Calculations on orthorhombic BiCs₄Cu₂Sb (Amm2, no. 38) with B3LYP yield a calculated maximum gap around the Fermi energy of 1.997 eV and a calculated highest occupied to lowest unoccupied eigenvalue gap of 1.997 eV.

With r2SCAN+D3(BJ)-ATM, we obtain for the neutral sulfur vacancy (VS) (site 2 of 4) in trigonal MgS₂Se₂Zn₃ (P3m1, no. 156) (64-atom cell) a calculated maximum gap around the Fermi energy of 1.615 eV and a calculated highest occupied to lowest unoccupied eigenvalue gap of 1.615 eV.

With rev-vdW-DF2, we obtain for LuSBr (Pmmn) a calculated maximum gap around the Fermi energy of 2.641 eV and a calculated highest occupied to lowest unoccupied eigenvalue gap of 2.641 eV.

Calculations on tetragonal copper cadmium germanium sulfide (I4̄2m, no. 121) with GLLB-SC yield a calculated maximum gap around the Fermi energy of 1.530 eV and a calculated highest occupied to lowest unoccupied eigenvalue gap of 1.530 eV. In experiments on Cu2CdGeS4 (orthorhombic wurtzite-like, Pmn21), the band gap is 2.05 eV (quoted from earlier experiment).

With HSE06, we obtain for Al substituting for In in InFeB2O6 (R-3) (1 in 4) (remark: not the ground state) a calculated maximum gap around the Fermi energy of 3.313 eV, a calculated highest occupied to lowest unoccupied eigenvalue gap of 3.313 eV, a total spin moment m_s of the cell of 20 μB and a largest local spin magnetic moment μ_spin of 4.291 μB.

Calculations on Zn2SnSe4 (I-4) with B3LYP yield a calculated maximum gap around the Fermi energy of 2.028 eV and a calculated highest occupied to lowest unoccupied eigenvalue gap of 2.028 eV.

Calculations on monoclinic C₃Si₂ (Cm, no. 8) with TM yield a calculated maximum gap around the Fermi energy of 0.529 eV and a calculated highest occupied to lowest unoccupied eigenvalue gap of 0.529 eV.

With DD-r2SCANH, we obtain for gallium incorporated on the tellurium sublattice (GaTe) in trigonal cesium tellurite (P3, no. 143) (1 in 6) (remark: doubtful) a calculated maximum gap around the Fermi energy of 3.233 eV.

Calculations on arsenic incorporated on the phosphorus sublattice (AsP) (site 3 of 3) in monoclinic Al₄InP₃Sb₂ (Cm, no. 8) (1 in 9) with LDA yield a calculated maximum gap around the Fermi energy of 0.962 eV and a calculated highest occupied to lowest unoccupied eigenvalue gap of 0.962 eV.

Calculations on monoclinic HgMgTe₆Zn₄ (Cm, no. 8) with DD-r2SCANH yield a calculated maximum gap around the Fermi energy of 1.935 eV and a calculated highest occupied to lowest unoccupied eigenvalue gap of 1.935 eV.

Calculations on yttrium incorporated on the magnesium sublattice (YMg) (site 3 of 3) in rhombohedral ordered Mg₀.₃₇₅Zn₀.₆₂₅O (R3m, no. 160) (1 in 9) with HSE06 yield a calculated maximum gap around the Fermi energy of 2.053 eV and a calculated highest occupied to lowest unoccupied eigenvalue gap of 0.000 eV.

With r²SCAN, we obtain for antimony incorporated on the zinc sublattice (SbZn) (site 2 of 3) in trigonal Mg₃S₄Se₂Zn₃ (P3m1, no. 156) (1 in 12) a calculated maximum gap around the Fermi energy of 0.627 eV and a calculated highest occupied to lowest unoccupied eigenvalue gap of 0.627 eV.

Calculations on mercury incorporated on the cadmium sublattice (HgCd) in monoclinic CdMg₂Se₂Te (Cm, no. 8) (1 in 6) with PBEsol yield a calculated maximum gap around the Fermi energy of 1.660 eV and a calculated highest occupied to lowest unoccupied eigenvalue gap of 1.660 eV.

With HSE06, we obtain for phosphorus incorporated on the oxygen sublattice (PO) in rhombohedral IrO₆Sr₄ (R3̄c, no. 167) (1 in 24) (remark: doubtful) a calculated maximum gap around the Fermi energy of 1.346 eV, a calculated highest occupied to lowest unoccupied eigenvalue gap of 1.209 eV, a total spin moment m_s of the cell of 1 μB and a largest local spin magnetic moment μ_spin of 0.683 μB.

Calculations on a neutral titanium-on-chromium antisite defect (TiCr) (site 1 of 2) in rhombohedral Cr₂NiO₆Ti (R3, no. 146) (40-atom cell) with HSE06 yield a calculated maximum gap around the Fermi energy of 2.664 eV, a calculated highest occupied to lowest unoccupied eigenvalue gap of 0.628 eV, a total spin moment m_s of the cell of 14 μB and a largest local spin magnetic moment μ_spin of 2.916 μB.

Calculations on a neutral Se vacancy (site 3 of 3) in Cd3ZnSSe3 (Pm) (32-atom cell) with PBEsol yield a calculated maximum gap around the Fermi energy of 1.337 eV and a calculated highest occupied to lowest unoccupied eigenvalue gap of 1.337 eV.

With DD-r2SCANH, we obtain for yttrium incorporated on the magnesium sublattice (YMg) in wurtzite magnesium telluride (1 in 24) (remark: doubtful: the k-mesh, or the interpolation on it, may be too coarse) a calculated maximum gap around the Fermi energy of 3.479 eV and a largest local spin magnetic moment μ_spin of 0.030 μB. In experiments on undoped MgTe (β, wurtzite, P63mc), the band gap is 3.49 eV (direct).

Calculations on monoclinic strontium monofluorophosphate (P2₁/c, no. 14) with TASK yield a calculated maximum gap around the Fermi energy of 8.437 eV and a calculated highest occupied to lowest unoccupied eigenvalue gap of 8.437 eV.

With HSE06, we obtain for palladium incorporated on the zinc sublattice (PdZn) in tetragonal CZTS (I4̄2m, no. 121) (1 in 4) (remark: doubtful: a missing or small moment may come from starting with too little spin, or none) a calculated maximum gap around the Fermi energy of 0.614 eV, a calculated highest occupied to lowest unoccupied eigenvalue gap of 0.000 eV, a total spin moment m_s of the cell of 0.000 μB and a largest local spin magnetic moment μ_spin of 0.000 μB.

Calculations on polar orthorhombic zirconia with TASK yield a calculated maximum gap around the Fermi energy of 5.053 eV and a calculated highest occupied to lowest unoccupied eigenvalue gap of 5.053 eV. Experiment gives ZrO2 (phase not stated) a band gap of 5.8 eV.

Calculations on Sb substituting for Ca in CaAgTaS4 (Cmcm) (1 in 4) with HSE06 (remark: doubtful: a hybrid seldom loses a moment, so this one has probably kept a false state from its start) yield a calculated maximum gap around the Fermi energy of 1.877 eV, a calculated highest occupied to lowest unoccupied eigenvalue gap of 0.000 eV, a total spin moment m_s of the cell of 0.000 μB and a largest local spin magnetic moment μ_spin of 0.000 μB.

With HSE06, we obtain for CdInGaSe2Te2 (C2) a calculated maximum gap around the Fermi energy of 1.812 eV and a calculated highest occupied to lowest unoccupied eigenvalue gap of 1.812 eV.

With HSE06, we obtain for the neutral strontium vacancy (VSr) in orthorhombic CaMoN₄Sr₂ (Pmn2₁, no. 31) (32-atom cell) a calculated maximum gap around the Fermi energy of 2.095 eV, a calculated highest occupied to lowest unoccupied eigenvalue gap of 0.267 eV, a total spin moment m_s of the cell of 2 μB and a largest local spin magnetic moment μ_spin of 0.448 μB.

With r2SCAN+rVV10, we obtain for K2NiF4-type dicalcium silicate a calculated maximum gap around the Fermi energy of 4.865 eV and a calculated highest occupied to lowest unoccupied eigenvalue gap of 4.865 eV.

With HSE06+D3(BJ), we obtain for iridium incorporated on the selenium sublattice (IrSe) in β-indium monoselenide (1 in 16) a calculated maximum gap around the Fermi energy of 0.739 eV, a calculated highest occupied to lowest unoccupied eigenvalue gap of 0.040 eV and a largest local spin magnetic moment μ_spin of 0.197 μB. In experiments on undoped InSe (P63/mmc), the band gap is 1.34 eV (12 K, photoluminescence).

Calculations on orthorhombic Cs₂P₂Pt (Cmcm, no. 63) with HSE06 yield a calculated maximum gap around the Fermi energy of 1.657 eV and a calculated highest occupied to lowest unoccupied eigenvalue gap of 1.657 eV.

Calculations on antimony incorporated on the mercury sublattice (SbHg) in orthorhombic HgSSeZn (P222₁, no. 17) (1 in 8) with HSE06 yield a calculated maximum gap around the Fermi energy of 1.509 eV and a calculated highest occupied to lowest unoccupied eigenvalue gap of 0.000 eV.

With DD-RSH-CAM, we obtain for nickel incorporated on the aluminum sublattice (NiAl) in chalcopyrite copper aluminum disulfide (I4̄2d, no. 122) (1 in 8) (remark: doubtful: the run may have ended in a false, metastable or unconverged electronic or spin state) a calculated maximum gap around the Fermi energy of 2.056 eV, a calculated highest occupied to lowest unoccupied eigenvalue gap of 0.000 eV, a total spin moment m_s of the cell of 1.001 μB and a largest local spin magnetic moment μ_spin of 1.743 μB. In the lab, CuAlS2 (I-42d) shows a band gap of 3.55 eV (as the free exciton's energy, at 10 or 77 K, by photoluminescence, on a single crystal).

With r²SCAN, we obtain for iron incorporated on the aluminum sublattice (FeAl) in orthorhombic yttrium orthoaluminate (1 in 8) (remark: doubtful: two programs disagree under PBEsol) a calculated maximum gap around the Fermi energy of 1.998 eV and a calculated highest occupied to lowest unoccupied eigenvalue gap of 1.998 eV.

With HSE06, we obtain for monoclinic Ge₂S₃Sn₄Te₃ (Pm, no. 6) a calculated maximum gap around the Fermi energy of 0.448 eV and a calculated highest occupied to lowest unoccupied eigenvalue gap of 0.448 eV.

With HSE06, we obtain for chlorine incorporated on the oxygen sublattice (ClO) in rhombohedral HLaO (R3̄m, no. 166) (1 in 8) a calculated maximum gap around the Fermi energy of 2.537 eV, a calculated highest occupied to lowest unoccupied eigenvalue gap of 1.018 eV, a total spin moment m_s of the cell of 1 μB and a largest local spin magnetic moment μ_spin of 0.051 μB.

With LDA, we obtain for rhombohedral AsI₆KNa₂ (R3, no. 146) a calculated maximum gap around the Fermi energy of 2.488 eV and a calculated highest occupied to lowest unoccupied eigenvalue gap of 2.488 eV.